Calculated properties

## Ba4GeAt4 (C2/m)
r²SCAN+rVV10 results
calculated direct gap E_g^dir: 0.58 eV
calculated band gap in the presence of spin-orbit coupling: 0.54 eV
calculated direct band gap with SOC: 0.57 eV

## WFeCa2O6 (P-1)
HSE06 hybrid DFT results
calculated direct gap E_g^dir: 2.06 eV
calculated band gap in the presence of spin-orbit coupling: 1.94 eV

## NiBaO2 (Cmcm)
HSE06 hybrid DFT results
calculated direct gap E_g^dir: 2.72 eV
calculated band gap in the presence of spin-orbit coupling: 2.68 eV

## CsMgSb (P4/nmm)
HSE06 hybrid DFT results
calculated direct gap E_g^dir: 1.43 eV
calculated band gap in the presence of spin-orbit coupling: 1.11 eV
calculated direct band gap with SOC: 1.21 eV

## 2H delafossite AlAgO2
GW (G0W0@r²SCAN) results
calculated direct gap E_g^dir: 4.09 eV
quasiparticle weight at the valence band maximum: 0.76
Z(CBM): 0.79
calculated band gap in the presence of spin-orbit coupling: 2.93 eV
calculated direct band gap with SOC: 4.05 eV
lab value: AlAgO2 (Pna21): band gap = 2.95 eV (powder)

## FrCu3S2 (P-3m1)
HSE06 hybrid DFT results
calculated direct gap E_g^dir: 2.86 eV
calculated band gap in the presence of spin-orbit coupling: 2.63 eV
calculated direct band gap with SOC: 2.84 eV

## AlTe (P63/mmc)
GW (G0W0@r²SCAN) results
calculated direct gap E_g^dir: 2.94 eV
quasiparticle weight at the valence band maximum: 0.78
Z(CBM): 0.79
calculated band gap in the presence of spin-orbit coupling: 1.87 eV
calculated direct band gap with SOC: 2.88 eV

## MnYSrSe4 (P2_1/m)
r²SCAN+rVV10 results
calculated direct gap E_g^dir: 0.71 eV

## KEuVSe4 (P21/m)
HSE06 hybrid DFT results
calculated direct gap E_g^dir: 1.10 eV

## RuTl2KBr6 (R-3)
HSE06 hybrid DFT results
calculated direct gap E_g^dir: 1.91 eV

## C26H32N6NiO8 (P-1)
HSE06 hybrid DFT results
calculated direct gap E_g^dir: 3.60 eV

## Mo2K3O6F3 (P6_3/mmc)
HSE06 hybrid DFT results
calculated direct gap E_g^dir: 5.35 eV
calculated band gap in the presence of spin-orbit coupling: 5.34 eV

## La3TcO6(BO3) (P63)
HSE06 hybrid DFT results
calculated direct gap E_g^dir: 2.55 eV

## V5S4 (I4/m)
HSE06 hybrid DFT results
calculated direct gap E_g^dir: 1.06 eV

## Nb2FePtSn2 (I-42d)
HSE06 hybrid DFT results
calculated direct gap E_g^dir: 1.25 eV
calculated band gap in the presence of spin-orbit coupling: 1.08 eV
calculated direct band gap with SOC: 1.23 eV

## Y3Si2O8Cl (Pnma)
HSE06 hybrid DFT results
calculated direct gap E_g^dir: 6.48 eV
calculated band gap in the presence of spin-orbit coupling: 6.32 eV